In the lab, Ir2Np (Fd-3m) shows a volume of 17.46 Å³/atom (diffraction). C15 Ir2Np was studied in r2SCAN meta-GGA, where its volume equals 18.1 Å³ per atom.
K2NiF4-type barium orthoplumbate was studied in HSE06 hybrid DFT, where its formation energy equals -2.00 eV per atom.
the (120) HfSc3O4 surface [Cmmm] was studied in r2SCAN meta-GGA, where its surface energy equals 0.81 J/m².
Within r2SCAN meta-GGA, ZnKP [P4/nmm] is found to have a density of 3.36 g/cm³, an energy above competing phases of 55 meV/atom and a cohesive energy of 2.44 eV/atom.
Within HSE06 hybrid DFT, InSc3S6 [C2] is found to have a calculated band gap of 2.23 eV.
ZnBeSi2As4 [I-4] was studied in r²SCANh (remark: without LO-TO splitting), where its highest zone-center phonon equals 515 cm⁻¹.
Within r2SCAN meta-GGA, AlTa [Cmmm] is found to have a magnetic moment of 0.00 μB per atom.
CaMnGe2O6 [C2/c] was studied in r²SCAN+U, where its magnetic moment equals 0.00 μB per atom.
Within HSE06, of the electrons alone, at long wavelengths, TiSmO3Cl [C2/m] is found to have a birefringence of 0.089 and a refractive index of 2.001.
Within HSE06 hybrid DFT, Y2WO6 [P2/c] is found to have a calculated band gap of 4.94 eV.
Within r2SCAN meta-GGA, Fe6SiB2 [P-62m] is found to have a density of 6.96 g/cm³, an energy above competing phases of 157 meV/atom, a cohesive energy of 5.10 eV/atom and a states at Fermi level of 0.32 per eV per atom.
Within r²SCAN+U+rVV10, InCrB2O6 [R-3] is found to have a calculated band gap of 3.55 eV.
AlBa3As3 [Cmce] was studied in a model fitted to full electron-phonon transport (PBEsol, on bands fitted to HSE06's), where its peak power factor with electrons equals 4 μW/(cm K²).
Al2Mg2S5 [P-3m1] was studied in HSE06 hybrid DFT, where its calculated band gap equals 2.97 eV.
In experiments on Ca2AsI (R-3m), the volume is 31.10 Å³/atom (diffraction). Within r²SCAN+rVV10, Ca2AsI [R-3m] is found to have a volume of 30.4 Å³ per atom.
In experiments on SrGeO3 (C2/c), the band gap is 5.2 eV (optical transmission). pseudowollastonite-type SrGeO3 [C2/c] was studied in HSE06 hybrid DFT, where its calculated band gap equals 5.29 eV.
Within r2SCAN meta-GGA, In2CuLiSe4 [I-4] is found to have a lattice thermal conductivity along a at 300 K by the Boltzmann equation in r2SCAN of 5.68 W/(m K), a lattice thermal conductivity along b at 300 K by the Boltzmann equation in r2SCAN of 5.68 W/(m K), a lattice thermal conductivity along c at 300 K by the Boltzmann equation in r2SCAN of 6.28 W/(m K), a free path beyond which half of the heat is carried at 300 K by the Boltzmann equation in r2SCAN of 107.2 nm, a mean lattice thermal conductivity with one isotope of each element at 300 K by the Boltzmann equation in r2SCAN of 5.95 W/(m K) and a share of the heat-carrying phonons' scattering that is by four-phonon collisions at 300 K by the Boltzmann equation in r2SCAN of 20.1 %.
Within r2SCAN meta-GGA, inverse perovskite PbNd3N is found to have a density of 8.57 g/cm³, an energy above competing phases of -13 meV/atom and a states at Fermi level of 0.59 per eV per atom.
B20 AlPt [P213] was studied in r2SCAN meta-GGA, where its volume equals 14.5 Å³ per atom.
Within DFT (PBEsol), the (211) surface of CaMg4Zn [Pmma] is found to have a surface energy of 0.75 J/m².
GaRhLi2 [F-43m] was studied in r2SCAN meta-GGA, where its magnetic moment equals 0.00 μB per atom.
Within Boltzmann equation in PET-MAD, on a structure that the potential relaxed and DFT didn't, CuSc2Se [Cmcm] (temperature: 300) (remark: without scattering by electrons; metallic, and in good metals electrons carry most of the heat; the lattice part leaves out scattering by electrons, so may be too high) is found to have a lattice thermal conductivity along b at 300 K by the Boltzmann equation in a learned potential of 4.06 W/(m K) and a lattice thermal conductivity along c at 300 K by the Boltzmann equation in a learned potential of 9.37 W/(m K).
rhombohedral BiAlO3 [R3c] was studied in r²SCAN0, where its formation energy equals -2.25 eV per atom.
Within DFT-LDA, rutile ruthenia is found to have a reflectance at 58.4 nm by TDDFT of 11.6 %, a reflectance at 30.4 nm by TDDFT of 1.7 %, a depth of absorption at 58.4 nm by TDDFT of 6.4 nm and a depth of absorption at 30.4 nm by TDDFT of 12.8 nm.
In the lab, Mn2TiO4 (Fd-3m) shows a density of 4.49 g/cm³ (β, cubic spinel, X-ray density). Within r²SCAN+U, manganese orthotitanate spinel [Fd-3m] is found to have a density of 4.53 g/cm³ and an energy above competing phases of 26 meV/atom.
Within r²SCAN+D4, GeAs4Te7 [P-3m1] (remark: without LO-TO splitting) is found to have a highest zone-center phonon of 203 cm⁻¹.
BeHg2Te3 [Cmc21] (temperature: 300, mass of: Hg, mass: 24.3) was studied in Boltzmann equation in r²SCAN+rVV10, with Hg's mass set to 24.3, where its share of the heat-carrying phonons' scattering that is by four-phonon collisions at 300 K by the Boltzmann equation in r2SCAN, with one element's mass changed equals 30.4 %, its free path beyond which half of the heat is carried at 300 K by the Boltzmann equation in r2SCAN, with one element's mass changed equals 24.1 nm, its lattice thermal conductivity along a at 300 K by the Boltzmann equation in r2SCAN, with one element's mass changed equals 1.69 W/(m K), its lattice thermal conductivity along b at 300 K by the Boltzmann equation in r2SCAN, with one element's mass changed equals 1.84 W/(m K) and its lattice thermal conductivity along c at 300 K by the Boltzmann equation in r2SCAN, with one element's mass changed equals 1.99 W/(m K).
Within r2SCAN meta-GGA, RuCr8 [R-3] is found to have a shear modulus of 117 GPa and a Young's modulus of 268 GPa.
NiMo2WB3 [Cmcm] was studied in Meep, on r²SCAN, where its contrast of the mask's dense lines equals 94.6 % and its mask's difference in best focus between two pitches equals 6.3 nm.
Ga4GeTe3 [Pm-3m] was studied in r²SCAN+rVV10, where its density equals 6.52 g/cm³, its energy above competing phases equals 271 meV/atom, its cohesive energy equals 3.01 eV/atom and its states at Fermi level equals 0.36 per eV per atom.
Within r2SCAN meta-GGA, Ga3OsU [Pnma] is found to have a magnetic moment of 0.00 μB per atom.
As measured, YBO3 (Cmcm) has a volume of 10.89 Å³/atom (diffraction). Within r2SCAN meta-GGA, YBO3 (yttrium orthoborate) [Cmcm] is found to have a volume of 10.9 Å³ per atom.